formula  symmetry  case  method  remark  result  measured
cubic sodium bismuth fluoride NaBiF₆  Fm-3m  -  HSE  -  calculated VBM–CBM gap 4.97 eV  -
rhombohedral terbium bismuth vanadium oxide Tb₃Bi₃V₂O₁₄  R-3m  -  PBE+U  -  formation energy -2.46 eV per atom  -
orthorhombic Cd-Ga compound Cd₅Ga₃  Pmmm  -  GGA-PBE  -  atomic volume 21.7 A^3/atom  -
tetragonal strontium magnesium nickel oxide SrMgNi₄O₈  I-4m2  ↑↓↑↓ spin stacking of (110) planes  PBEsol+U  doubtful: it includes the strain energy of another functional's geometry  relative energy E_rel (FM-initialized state taken as zero) -68.45 meV per Ni atom  -
tetragonal cadmium zinc telluride CdZnTe₂  P-4m2  +1.6% [001] uniaxial strain  GGA-PBE  -  electron effective mass 0.06 mₑ  -
hexagonal tantalum selenide TaSe₂  P6₃/mmc  -  PBE+D3(BJ)  -  cell length a 3.425 Å; unit cell dimension c 12.70 Å; calculated density 8.726 g/cm3; mean nearest-neighbour (NN) spacing 2.596 Å  a = 3.437, c = 12.8 Å (powder XRD), density = 8.66 g/cm³ (2H)
In6AlP4As3  R3m  -  MACE-MPA-0 (machine-learned potential)  -  atomic volume 26.9 A^3/atom  -
monoclinic GePSe₃  C2/m  with the lattice vectors of SnPSe₃  rev-vdW-DF2  -  electron effective mass 0.21 mₑ  -
rhombohedral Li-Mg-Co-Au compound Li₂Mg₄CoAu  R-3m  -  GGA-PBEsol  -  DOS within ~0.2 eV of EF 0.529 states/eV per atom  -
tetragonal hafnium tantalum oxide HfTa₂O₆  I4/mmm  -  DFT-LDA  doubtful: it includes the strain energy of another functional's geometry  formation energy -3.10 eV per atom  -
trigonal NbWSe₂Te₂  P3m1  -  DFT-LDA  -  formation energy -0.48 eV per atom  -
SnSiC2  P3m1  -  GGA-PBEsol  -  electron effective mass 0.32 mₑ  -